First-principles data

r²SCAN gives half-Heusler MgPtSb ((110) biaxial strain, ε = -0.5%) a lowest optical phonon at the zone centre (negative if imaginary) of 134.4 cm⁻¹. r2SCAN+D3(BJ)-ATM gives brookite TiO2 (Pbca) (+6.75% shear strain between [100] and [001]) an energy relative to the unstrained cell of 16.79 meV/atom and a shear stress of 7.426 GPa. r²SCAN predicts that Ir2GaAl (P4/mmm) has a volume of 13.6 Å³/atom. PET-OMat-S (machine-learned potential) gives tetragonal FeCoSn4 (I422, tetragonal) a volume of 19.0 Å³/atom. HSE gives NaAuF4 (I4/mcm) a lowest optical phonon at the zone centre (negative if imaginary) of 50.83 cm⁻¹. GGA-PBEsol gives monoclinic SrBiBS4 (C2/m, monoclinic) ((100) biaxial strain, ε = -1.2%) an energy relative to the unstrained cell of 1.934 meV/atom and a mean in-plane stress, positive in tension of -1.206 GPa. HSE predicts that monoclinic HfSiP2 (Pm, monoclinic) has a density of states within about 0.2 eV of the Fermi level of 0.021 states/eV per atom. optB86b-vdW gives cubic Ni4MnGe3 (Im-3m, cubic) (remark: not the ground state) a volume of 12.3 Å³/atom. HSE predicts that Al3NP2 (P-4m2) (+3% uniaxial strain along [001], other dimensions held) has a calculated smallest direct gap of 1.047 eV. PET-OMat-S (machine-learned potential) gives tetragonal Sr2Ca2Sb2S (I4/mmm, tetragonal) a lowest optical phonon at the zone centre (negative if imaginary) of 44.53 cm⁻¹. HSE gives trigonal CaMn2P2 (P-3m1, trigonal) ([0001] axis strained uniaxially by -1.5%) a largest spin moment on one atom of 4.517 μB. Experimentally, CaMn2P2 (P-3m1) has an ordered moment of 4.2 μB (for Mn, give or take 0.5, at a low temperature, by neutron diffraction, on a single crystal). r²SCAN gives tetragonal Mg2Zn3O5 (I4/mmm, tetragonal) ((001) biaxial strain, ε = +1%) a strain normal to the (001) plane of -0.912 %.